Calculated properties

Compound; Space group; System; Method; Remark; Result; expt.
Ni₃Cu₂Ga; P2/m; -; hybrid DFT (HSE06); doubtful: it relaxed to a cell whose proportions differ from the given one's by over 8%; volume 11.4 Å³/atom; -
Ga₃TeSe₂; Cm; (001) plane strained biaxially by -0.5%; DFT (LDA); -; calculated band gap 0.56 eV; -
MgCN₂ (magnesium carbodiimide); I-4m2; -; DFT (r2SCAN); -; static dielectric constant 5.3; -
diamond-cubic germanium; Fd-3m; -; DFT (r2SCAN); -; volume 22.8 Å³/atom; volume 22.64 Å³/atom (298 K, diffraction)
Hf3TiCN3; I4mm; -; DFT-PBEsol; -; formation energy -1.68 eV/atom; -
InAl₂P₃; Imm2; under 4 GPa; AM05; -; calculated smallest direct gap 1.524 eV; -
CsScW2O8; P-3m1; -; SG4; -; calculated smallest direct gap 4.196 eV; -
W₂GaC; P6₃/mmc; under 3 GPa; HSE12; -; calculated band gap 0.00 eV; -
InGaSeTe; P3m1; -; DFT (LDA); -; "elastic constant C44 9.57 GPa; Poisson's ratio (Hill average) 0.271"; -
BaLaI₅; C2/c; -; DFT-PBEsol; -; volume 38.4 Å³/atom; -
Sr₃SSe₂; P-3m1; +1% axial strain along [1-100] at fixed cross-section; DFT (r2SCAN); without LO-TO splitting; highest zone-center phonon 232 cm-1; -
cubic Cs₂NaAlF₆; -; (001) plane strained biaxially by +1%; DD-r2SCANH; -; calculated smallest direct gap 12.54 eV; -